Computed values

When TaCaO2N in Pmc21 is calculated with r2SCAN meta-GGA, the E_form is -2.68 eV/atom.
When CeN in Fm-3m is calculated with OFR2, the spin moment per Ce atom is 0.46 Bohr magnetons.
Experimentally, Pd2Ge (P-62m) has a = 6.673, c = 3.386 Å (Fe2P type). We ran PBE+D3 on hexagonal Pd2Ge in P-62m and found that its lattice constant a is 6.760 angstrom and its c lattice constant is 3.367 angstrom.
When wolframite WNiO4 is calculated with HSE06 hybrid DFT, the maximum phonon frequency at Γ with the non-analytical term correction is 923 cm⁻¹.
In experiments on AgYbGe (P-62m), the ordered moment is 1.62 μB (for Yb, neutron diffraction). When AgYbGe in P-62m is calculated with optB88-vdW, the spin moment per Yb atom is 0.00 Bohr magnetons.
When AsSeI in P21/c is calculated with r2SCAN+D3, the lattice constant a is 8.944 angstrom, the lattice parameter b is 4.127 angstrom, the c lattice constant is 13.021 angstrom and the β angle is 130.67 deg.
Experiment gives ThC2 (C2/c) a volume of 14.69 Å³/atom (diffraction). When α-ThC2 is calculated with SCAN, the cell volume per atom is 15.6 A^3/atom.
In the lab, AuCu3 (Pm-3m) shows a = 3.747 Å (L1_2). When L12 AuCu3 is calculated with MS2, the lattice constant a is 3.710 angstrom.
We ran revPBE+D3 on Bi2I4O13 in P212121 and found that its E_form is -0.57 eV/atom.
Experiment gives NiTiO3 (R-3) a formation enthalpy of -1202 kJ/mol, or -2.492 eV/atom (298 K, Kubaschewski's thermochemical tables). When ilmenite NiTiO3 in R-3 is calculated with revTPSS, the E_form is -2.13 eV/atom.
Measurements on Er (P63/mmc) find a saturation moment per atom of 9.1 μB (low-temperature saturation magnetization). We ran MS2 on hcp Er (remark: 4f moments left out) and found that its net magnetic moment μ is 0.00 μB per atom.
We ran revPBE on BaHo2CuO5 in Pnma (remark: in its own antiferromagnetic order; 4f moments left out) and found that its net magnetic moment μ is 0.00 μB per atom.
As measured, Cu2GeS3 (Cc) has a band gap of 1.59 eV (exciton photoluminescence). When monoclinic Cu2GeS3 in Cc (with r2SCAN cell and atomic positions) is calculated with LC-ωPBE, the calculated E_g^dir is 5.86 eV.
When Ru2Si3 in Pbcn is calculated with HSE06+D3, the E_form is -0.89 eV/atom.
In experiments on CoRbF3 (Pm-3m), the refractive index is 1.504 (powder, at 589 nm, grain immersion). We ran r2SCAN+U with independent particles and G0W0's gap, at long wavelengths on cubic perovskite CoRbF3 (DFT+U geometry obtained with the r2SCAN functional) and found that its refractive index is 1.52 and its n_max − n_min is 0.00119.
In experiments on Bi2Ca (Cmcm), the Debye temperature is 157 K (orthorhombic ZrSi2 type, single crystal, calorimetric, low-temperature specific heat in 500 Oe). We ran r2SCAN meta-GGA on Bi2Ca in Cmcm and found that its longitudinal acoustic velocity (v_L) is 2.75 km s⁻¹, its transverse acoustic velocity is 1.46 km s⁻¹ and its Debye temperature is 152 K.
Measurements on Sb2O3 (Fd-3m) find a = 11.06 Å (senarmontite). We ran optB88-vdW on Sb2O3 in Fd-3m and found that its lattice constant a is 11.217 angstrom.
We ran rVV10 on Bi3TeO9B in P63 and found that its calculated band gap E_g is 2.43 eV.
We ran r2SCAN meta-GGA on K3B6O10Cl in R3m and found that its cohesive energy E_coh is 6.03 eV/atom.
We ran revPBE on TlTiO(PO4) in Pna21 and found that its ε(0) is 24.8.
In experiments on ZrBaO3 (Pm-3m), the band gap is 4.76 eV (cubic perovskite, UV-visible transmittance). When cubic ZrBaO3 in Pm-3m (with r2SCAN cell and atomic positions) is calculated with an optimally tuned hybrid with spin-orbit coupling, the calculated band gap E_g is 5.28 eV.
When SrS (Fm-3m) is measured, the refractive index is 2.107 (B1, at 589 nm). When rock-salt SrS (cell and ions relaxed in r2SCAN+rVV10) is calculated with r2SCAN+rVV10 with independent particles and r2SCAN+rVV10's gap, at 589 nm, the refractive index is 2.25 and the n_max − n_min is 0.000.
When GdB6 (Pm-3m) is measured, the volume is 9.93 Å³/atom (diffraction). When GdB6 in Pm-3m is calculated with r2SCAN+D3, the cell volume per atom is 9.7 A^3/atom.
Experimentally, SnTe (Fm-3m) has a = 6.313 Å (300 K). When rock-salt SnTe in Fm-3m is calculated with HSEsol, the lattice constant a is 6.285 angstrom.